| crystal | space group | case | theory | remark | calculated bandgap energy [eV] | experiment |
|---|---|---|---|---|---|---|
| Ge1 Hf1 Ni1 | F-43m, No. 216 | +2% biaxial strain in (001), no Poisson relaxation | PBEsol | - | 0.46 | - |
| hexagonal lithium iodate | - | - | GLLB-SC | - | 5.85 | band gap = 4.0 eV (298 K) |
| SnGeO4 | Pmn21 | -1% uniaxial strain along [100] | PBE0@PBE | - | 3.59 | - |
| zinc-blende ZnS | - | - | mBJ | - | 3.80 | band gap = 3.6 eV (sphalerite) |
| As2Te3 (arsenic(III) telluride) | - | 2D slab | PBE | - | 0.58 | - |
| Sb2 Zn1 | Pa-3, No. 205 | - | PBE | - | 0.00 | - |
| hexagonal titanium diboride | - | - | WC | - | 0.00 | band gap = 0 eV (a metal, no gap) |
| Sb2Te3 | R-3m | at 2 GPa | PBE0 | - | 0.33 | Sb2Te3 (rhombohedral, R-3m) at ambient pressure: band gap = 0.3 eV |
| ZrTi4V2N7 | R3m | - | r2SCAN | - | 0.00 | - |
| ordered Na0.5Li0.5VO3 | C2/c, No. 15 | +2% biaxial strain parallel to (001) | PBEsol | - | 3.08 | - |
| zinc-blende AlAs | F-43m | on the lattice of GaAs | GW (G0W0@PBE) | - | 2.05 | unstrained AlAs (cubic, F-43m): band gap = 2.16 eV (indirect) |
| Nb1 S5 Ta1 | Amm2, No. 38 | - | optB88-vdW | - | 0.00 | - |
| Co2 Ni1 Ta1 | Pmm2, No. 25 | - | PBEsol | - | 0.00 | - |
| Pd1 S1 Se1 | P21/c, No. 14 | -0.5% biaxial strain parallel to (001) | vdW-DF-C09 | - | 0.00 | unstrained Pd1 S1 Se1 (alloy, Pbca): band gap = 0.65 eV |
| ordered AlAs0.5Sb0.5 | Pmn21, No. 31 | ε_[010] = -4.5%, uniaxial | HSE06 | - | 1.51 | - |
| VMoSe3S | P3m1 | at 2 GPa | LDA | - | 0.00 | - |
| Ba2 O6 Sn1 Ti1 | Fm-3m, No. 225 | - | LDA | - | 2.60 | - |
| ordered ZnS0.5Te0.5 | R3m, No. 160 | - | PBE+D3 | - | 0.36 | ZnS0.5Te0.5 (alloy): band gap = 2.36 eV |
| Au1 Co1 Ni2 Si4 | Pm, No. 6 | -1% biaxial strain parallel to (001) | LDA | - | 0.00 | - |
| ordered Ba0.5Sr0.5HfO3 | P4/mmm, No. 123 | +2% strain along the [110] axis, no transverse cell relaxation | HSE06@PBE | doubtful: the cells may differ in a second way, such as a distortion that only some of them made, so their differences needn't come from the stated change | 5.32 | - |
| B2 In1 N3 | Cmc21, No. 36 | +0.75% biaxial strain parallel to (100) | PBEsol | - | 0.64 | - |
| MgPb4Se2Te3 | I-4m2 | - | LDA | - | 0.37 | - |
| Fe6 Se5 Te1 | R32, No. 155 | - | PBEsol | doubtful: the gap is so narrow that the bands may be crossed or inverted | 0.14 | - |
| ordered Ge0.25Si0.75O2 | C2/m, No. 12 | under 2 GPa | HSE06@PBE | - | 6.02 | - |
| ordered NaTa0.5Nb0.5O3 | Pmm2, No. 25 | under 12 GPa | rSCAN | - | 2.47 | - |
| NbP (niobium monophosphide) | I41md, No. 109 | -3% biaxial strain parallel to (001) | HSE06 | - | 0.00 | unstrained NbP (I41md): band gap = 0 eV (a metal, no gap) |
| ordered CdS0.8Te0.2 | R3m, No. 160 | - | r2SCAN | - | 0.15 | CdS0.8Te0.2 (alloy): optical gap = 2.0 eV (film, direct allowed transition, Tauc plot) |
| Ge3 Pb1 Se4 | Pm, No. 6 | -1.5% biaxial strain parallel to (001) | GW (G0W0@PBE) | - | 0.60 | - |
| Al2 La1 O6 Y1 | P4/mmm, No. 123 | - | HSE06@PBE | - | 4.86 | - |
| Co1 Ir1 Ru1 Ta1 | Pmmm, No. 47 | -1% biaxial strain parallel to (100) | revTPSS | - | 0.00 | - |
| Zr3TiO6Te2 | Pm | on the lattice of Zr3TiO6Se2 | rSCAN | doubtful: the gap is so narrow that the bands may be crossed or inverted | 0.09 | - |
| Bi1 In1 Te3 | - | 2D slab | r2SCAN | - | 0.00 | - |